At the DFT-PBEsol level, AlN in F-43m (+1.6% biaxial strain in the (001) plane, other dimensions held) shows a calculated minimum vertical band gap of 3.756 eV. Measurements on AlN (F-43m) find a smallest direct gap of 5.93 eV (film, spectroscopic ellipsometry).